Simulation summary

Task: estimate the DFT-r2SCAN result for WMoN2 (space group P3m1) (+1.5% biaxial strain in the (10-10) plane).
Answer: calculated E_gap 0.0 eV

Task: estimate the GW (G0W0 from PBE) result for rock-salt NaF (space group Fm-3m) (+4.5% shear strain between [001] and [110]).
Answer: calculated E_gap 10.2 eV
In experiments on unstrained NaF (Fm-3m), the band gap is 11.5 eV.

Task: estimate the DFT-PBE result for alpha-quartz SiO2 (space group P3221).
Answer: calculated E_gap 5.8 eV
Experiment gives it a band gap of 9.0 eV (quartz, approximate).

Q: What does DFT-r2SCAN give for trigonal ZrSnS4 (space group P-3m1, No. 164) (at the lattice parameters of ZrSnSe4)?
A: The calculated E_gap is 1.3 eV.